{"formula": "Sn6GeSi3", "sg": "R3m", "case": "+1.5% biaxial strain in the (0001) plane", "xc": "PBEsol", "calculated VBM–CBM gap [eV]": 0.00}
{"formula": "C40 vanadium disilicide", "case": "uniaxial strain ∥ [0001]: -2%", "xc": "PBEsol", "calculated VBM–CBM gap [eV]": 0.00, "lab value": "unstrained VSi2 (P6222): band gap = 0 eV (a metal, no gap)"}
{"formula": "HgGeSe", "sg": "P2_1/m", "xc": "HSE06", "calculated VBM–CBM gap [eV]": 0.00}
{"formula": "Bi3SbS3", "sg": "P2_1/m", "xc": "PBEsol", "calculated VBM–CBM gap [eV]": 0.60}
{"formula": "SnTiBr6", "sg": "Fm-3m", "xc": "HSE06", "calculated VBM–CBM gap [eV]": 2.22}
{"formula": "La2Rh4PtBi3", "sg": "P-4m2", "xc": "HISS", "calculated VBM–CBM gap [eV]": 0.00}
{"formula": "RbAgHgS2", "sg": "I-4m2", "xc": "SCAN", "calculated VBM–CBM gap [eV]": 0.54}
{"formula": "TiCoAg", "sg": "I4mm", "case": "at 7.5 gigapascals", "xc": "AM05", "calculated VBM–CBM gap [eV]": 0.00}
{"formula": "K2SI3Br3", "sg": "Fmm2", "case": "+2.4% isotropic strain within the (001) plane", "xc": "M06-2X", "calculated VBM–CBM gap [eV]": 3.57}
{"formula": "CoPdB2", "sg": "Pmc21", "xc": "HSEsol", "calculated VBM–CBM gap [eV]": 0.00}
{"formula": "SnGe5Se6", "sg": "P2/m", "xc": "mBJ", "calculated VBM–CBM gap [eV]": 0.00}
{"formula": "C10H16N2O2", "sg": "P-1", "case": "at 1 gigapascals", "xc": "GW (G₀W₀@PBEsol)", "calculated VBM–CBM gap [eV]": 5.13}
{"formula": "ordered Sn2PbS0.5Te2.5", "sg": "P3m1", "xc": "r2SCAN", "remark": "doubtful: the cells may differ in a second way, such as a distortion that only some of them made, so their differences needn't come from the stated change", "calculated VBM–CBM gap [eV]": 0.30}
{"formula": "Cu3AsS4", "sg": "P-43m", "case": "+1% biaxial strain in the (111) plane", "xc": "PBEsol", "calculated VBM–CBM gap [eV]": 0.00, "lab value": "unstrained Cu3AsS4 (Pmn21): band gap = 1.24 eV"}
{"formula": "ordered RbTe0.75Se0.25", "sg": "Pm", "case": "-1.5% isotropic strain within the (001) plane", "xc": "HSE06", "calculated VBM–CBM gap [eV]": 1.60}
{"formula": "YAgSSe", "sg": "P2_1", "case": "at 6 gigapascals", "xc": "mTASK", "calculated VBM–CBM gap [eV]": 1.96}
{"formula": "CdSn5O6", "case": "2D form, -0.8% in-plane biaxial strain", "xc": "r²SCAN+rVV10", "calculated VBM–CBM gap [eV]": 1.66}
{"formula": "SnCdSe2", "sg": "P3m1", "xc": "B1WC", "calculated VBM–CBM gap [eV]": 1.00}
{"formula": "HfZr5O6", "sg": "P-62m", "xc": "PBEsol", "calculated VBM–CBM gap [eV]": 0.00}
{"formula": "VOBr3", "sg": "Aem2", "xc": "HSE06+D3(BJ)", "calculated VBM–CBM gap [eV]": 3.08}
{"formula": "Ta3Pt4Cu", "sg": "Pmmm", "case": "in the unit cell of Ta3Ru4Cu", "xc": "PBEsol", "calculated VBM–CBM gap [eV]": 0.00}
{"formula": "BaZrSn2O6", "sg": "P4mm", "xc": "OFR2", "calculated VBM–CBM gap [eV]": 2.64}
{"formula": "Cd2Hg2ZnSe3S2", "sg": "Cm", "case": "-1% biaxial strain in the (100) plane", "xc": "HSE06", "calculated VBM–CBM gap [eV]": 0.99}
{"formula": "ScIn3S6", "sg": "R-3", "case": "+1% isotropic strain within the (10-10) plane", "xc": "r2SCAN", "calculated VBM–CBM gap [eV]": 1.55}
{"formula": "ordered BeAg2Si0.5Ge0.5Te4", "sg": "Amm2", "xc": "r2SCAN", "calculated VBM–CBM gap [eV]": 0.00}
{"formula": "K4NiPdSe4", "sg": "C2/m", "xc": "evGW0@PBEsol", "calculated VBM–CBM gap [eV]": 1.43}
{"formula": "carbon dioxide", "sg": "C2/c", "case": "at 6 gigapascals", "xc": "revM11", "calculated VBM–CBM gap [eV]": 14.13}
{"formula": "Pt6Cu2Zn", "sg": "Fmmm", "xc": "HSE12s", "calculated VBM–CBM gap [eV]": 0.00}
{"formula": "HfPtGe", "sg": "Pnma", "case": "in the unit cell of WPtGe", "xc": "HSE12s+SOC", "calculated VBM–CBM gap [eV]": 0.00}
{"formula": "SrAu2GaAl", "sg": "I-4m2", "case": "in the unit cell of SrPt2GaAl", "xc": "HSE06", "calculated VBM–CBM gap [eV]": 0.00}
{"formula": "Al2TiO5", "sg": "Pnnm", "case": "at 10 GPa", "xc": "DD-PBE0", "calculated VBM–CBM gap [eV]": 6.75}
{"formula": "C6H8I4Hg2N2", "sg": "P-1", "case": "at 4 gigapascals", "xc": "HSE12", "calculated VBM–CBM gap [eV]": 2.85}